compound, space group, case, experiment, theory, result
TiNb2WCo2, I4mm, -, -, r2SCAN, lattice constant a 4.439 Å; lattice constant c 17.93 Å; density 10.06 g/cm³; mean distance to the nearest neighbour 2.652 Å; shortest distance from Ti to its first shell of neighbours 2.606 Å; longest distance from Ti to its first shell of neighbours 3.139 Å
Hf3SSe2Te3, P3m1, +1.6% biaxial strain in the (0001) plane, -, r2SCAN+rVV10, lattice constant a 3.892 Å; lattice constant c 19.23 Å; density 7.294 g/cm³; mean distance to the nearest neighbour 2.746 Å; shortest distance from Hf to its first shell of neighbours 2.562 Å; longest distance from Hf to its first shell of neighbours 2.867 Å
Au5Ag4Sb, P3m1, -, -, r2SCAN, lattice constant a 4.544 Å; lattice constant c 11.47 Å; density 12.45 g/cm³; mean distance to the nearest neighbour 2.753 Å; shortest distance from Sb to its first shell of neighbours 2.805 Å; longest distance from Sb to its first shell of neighbours 3.296 Å
Sc2IrAgAl4, Amm2, -1.5% biaxial strain in the (010) plane, -, r2SCAN, lattice constant a 6.702 Å; lattice constant b 4.247 Å; lattice constant c 9.673 Å; density 6.006 g/cm³; mean distance to the nearest neighbour 2.582 Å; shortest distance from Sc to its first shell of neighbours 2.707 Å
TaMo2B2, "P4/mbm, no. 127", +0.8% biaxial strain in the (001) plane, -, r2SCAN, lattice constant a 6.139 Å; lattice constant c 3.159 Å; density 11.01 g/cm³; mean distance to the nearest neighbour 2.220 Å; shortest distance from Mo to its first shell of neighbours 2.387 Å; longest distance from Mo to its first shell of neighbours 2.448 Å
Rb2TiBrCl5, "I4mm, no. 107", +0.75% uniaxial strain along [110], -, HSE06, lattice constant a 7.255 Å; lattice constant c 10.24 Å; density 2.933 g/cm³; mean distance to the nearest neighbour 2.642 Å; shortest distance from Ti to its first shell of neighbours 2.331 Å; longest distance from Ti to its first shell of neighbours 2.531 Å
MgHf4TiNi6, "Imm2, no. 44", -1% biaxial strain in the (001) plane, -, r2SCAN, lattice constant a 4.329 Å; lattice constant b 6.215 Å; lattice constant c 13.40 Å; density 10.48 g/cm³; mean distance to the nearest neighbour 2.582 Å; shortest distance from Ni to its first shell of neighbours 2.499 Å
CoIn3, "P42/mnm, no. 136", -, "a = 6.834, c = 7.092 Å (diffraction)", r2SCAN, lattice constant a 6.811 Å; lattice constant c 7.083 Å; density 8.155 g/cm³; mean distance to the nearest neighbour 2.596 Å; shortest distance from Co to its first shell of neighbours 2.584 Å; longest distance from Co to its first shell of neighbours 2.941 Å
Ca2GeS4, "P21/m, no. 11", +1.2% uniaxial strain along [001], "unstrained Ca2GeS4 (orthorhombic, Pnma): density 2.66 g/cm³ (calculated from X-ray cell)", HSE06, lattice constant a 6.545 Å; lattice constant b 6.670 Å; lattice constant c 7.831 Å; density 2.865 g/cm³; mean distance to the nearest neighbour 2.381 Å; shortest distance from Ca to its first shell of neighbours 2.826 Å
ordered Si0.375Ge0.625, "R3m, no. 160", -1.5% biaxial strain in the (0001) plane, -, HSE06, lattice constant a 3.888 Å; lattice constant c 38.86 Å; density 4.382 g/cm³; mean distance to the nearest neighbour 2.385 Å; shortest distance from Ge to its first shell of neighbours 2.386 Å; longest distance from Ge to its first shell of neighbours 2.454 Å
ordered InP0.5As0.5, "P-3m1, no. 164", P-3m1 order with 25% unlike pairs, -, r2SCAN, lattice constant a 3.924 Å; lattice constant c 26.63 Å; density 6.277 g/cm³; mean distance to the nearest neighbour 2.791 Å
KLuO2, "P63/mmc, no. 194", at 20 GPa, -, HSE06, lattice constant a 3.242 Å; lattice constant c 11.65 Å; density 7.709 g/cm³; mean distance to the nearest neighbour 2.288 Å; shortest distance from K to its first shell of neighbours 2.577 Å; longest distance from K to its first shell of neighbours 2.577 Å